Computed values

Task: estimate the PET-OMat-S (machine-learned potential) result for CdZn4S2Se3 (R3m, #160).
Answer: bulk modulus B0 57 GPa

Q: What does DFT-HSE06 give for Sn substituting for Sb in Zr6BiSb (Pm-3, #200) (1/8 substitution) (remark: doubtful: the cells may differ in a second way, such as a distortion that only some of them made, so their differences needn't come from the stated change)?
A: The DOS within ~0.4 eV of EF is 0.950 states/eV per atom.

Task: estimate the DFT-HSE06 result for the nickel tungstate (010) surface (P21/c, #14) (7.0 Å thick film).
Answer: ionization energy 8.4 eV

Q: What does DFT-r2SCAN give for the CsMnBiCl6 (11-20) surface (P312, #149) (6.8 Å thick film)?
A: The maximum atom-resolved spin moment is 4.392 Bohr magnetons.

Task: estimate the DFT-r2SCAN result for Ni4CuAg (P-1, #2).
Answer: DOS within ~0.4 eV of EF 1.095 states/eV per atom, spin polarisation in the vicinity of the Fermi level -70.13 % and maximum atom-resolved spin moment 0.628 Bohr magnetons

Task: estimate the SevenNet-0 (machine-learned potential) result for the double perovskite La2MnNiO6 (010) surface (P21/c, #14) (5.4 Å thick film).
Answer: surface energy σ 1.0 J m-2

Task: estimate the DFT-r2SCAN result for a neutral Si monovacancy (site 1 of 2) in TaSi3C4 (Amm2, #38) (32 atoms/cell) (remark: doubtful: the average over energy may be far from the value at the Fermi level itself, and can even change the other way).
Answer: DOS within ~0.4 eV of EF 0.080 states/eV per atom

Task: estimate the DFT (LDA) result for the barium nitride hydride (11-20) surface (P-3m1, #164) (7.7 Å thick film).
Answer: ionization energy 1.9 eV

Q: What does DFT-r2SCAN give for CaMg2Ti2O7 (Imm2, #44)?
A: The a-axis lattice constant is 3.921 Å, the lattice parameter b is 16.32 Å and the length of lattice vector c is 4.129 Å.

Q: What does DFT-r2SCAN give for the (100) surface of Pd4Au2Cu5 (C2/m) (12.8 Å film)?
A: The workfunction is 4.7 eV.

Q: What does HSE12s give for CdAlSbSe (R3m)?
A: The calculated band-gap energy is 1.3 eV.

Q: What does DFT-r2SCAN give for a neutral Pd antisite on the Fe site (next to 2 Fe, 4 Ni, 4 Pd and 2 Pt) in Fe3PtPd2Ni2 (Cm, #8) (32 atoms/cell)?
A: The DOS within ~0.4 eV of EF is 0.700 states/eV per atom, the spin polarisation in the vicinity of the Fermi level is -59.55 %, the total spin moment ms of the cell is 43.45 Bohr magnetons and the maximum atom-resolved spin moment is 3.317 Bohr magnetons.

Q: What does DFT-PBEsol give for Zn substituting for Al (next to 12 Al) in AuAl7 (Fm-3m, #225) (1/56 substitution) (remark: doubtful)?
A: The DOS within ~0.4 eV of EF is 0.387 states/eV per atom.

Q: What does DFT-PBEsol give for Be2Si2As3P (Pm)?
A: The bulk modulus B0 is 82 GPa.

Task: estimate the DFT-r2SCAN result for the CoAg2Cu3 (10-10) surface (P-3m1, #164) (6.9 Å thick film).
Answer: DOS within ~0.2 eV of EF 0.412 states/eV per atom, spin polarisation in the vicinity of the Fermi level -28.10 % and maximum atom-resolved spin moment 2.055 Bohr magnetons

In the lab, GeSe (Pnma) shows an electron affinity of 4.27 eV (ionisation energy less the band gap).
Q: What does MS-PBEl give for the germanium selenide (010) surface (Imm2, #44) (15.8 Å thick film)?
A: The electron affinity (EA) is 4.3 eV.

Q: What does SevenNet-0+D3(BJ) (machine-learned potential) give for Na5HClF3 (Cm, #8)?
A: The Voigt–Reuss–Hill shear modulus is 22.70 GPa, the E_VRH is 55.25 GPa, the maximum phonon frequency at Γ (simulation cell) is 835.1 cm-1, the mixing enthalpy with respect to C2/m Na5HF4 and C2/m Na5HCl4 is 36.82 meV/atom, the Poisson's ratio (Voigt–Reuss–Hill average) is 0.217 and the polycrystalline longitudinal sound velocity is 5.112 km s⁻¹.

Q: What does HSE06+D3 give for Zr2TiS3Se3 (R3, #146)?
A: The median optical transition energy E_med is 3.931 eV.

Task: estimate the DFT-HSE06 result for the (010) surface of Ba3Ag4Sn2 (C2/m) (7.2 Å film).
Answer: calculated band-gap energy 0.0 eV

Q: What does r²SCAN+D3(BJ) give for Te substituting for Se (site 1 of 2) in NbSe2Br2 (C2/m, #12) (1/20 substitution)?
A: The a-axis lattice constant is 6.671 Å, the lattice parameter b is 11.72 Å, the length of lattice vector c is 7.158 Å, the mean dopant–nearest-neighbour distance is 2.457 Å and the change in average atomic volume is 0.828 %.

In the lab, Y2Ru2O7 (Fd-3m) shows an ordered moment of 1.36 μB (cubic pyrochlore, for Ru, neutron powder diffraction).
Q: What does DFT-HSE06 give for pyrochlore yttrium ruthenate?
A: The DOS within ~0.4 eV of EF is 0.013 states/eV per atom and the maximum atom-resolved spin moment is 1.406 Bohr magnetons.

Task: estimate the OFR2 result for Pd5Zn6 (C2/m).
Answer: DOS within ~0.4 eV of EF 0.310 states/eV per atom

Q: What does PET-OMat-S (machine-learned potential) give for In substituting for Zn (site 1 of 2) in beta-zinc diphosphide (1/8 substitution)?
A: The substitution energy E_sub is 0.9 eV.

Task: estimate the DFT-PBEsol result for SrCa2Ga9 (R-3m) (remark: doubtful).
Answer: density 5.473 g/cc, mean nearest-neighbour distance 2.821 Å and length of lattice vector c 26.33 Å